Calculated properties

Compound, Symmetry, Case, Method, Remark, Result, experimental value
SrAuSb, P-6m2, +0.8% uniaxial strain along [11-20], GGA-PBEsol, -, atomic volume 27.4 Å^3/atom, unstrained SrAuSb (P63/mmc): volume 27.40 Å³/atom (diffraction)
Cd1 Se2 Te2 Zn3, Pmm2, -, r²SCAN, doubtful, harmonic mean of the directional hole effective masses 0.262 m_0, -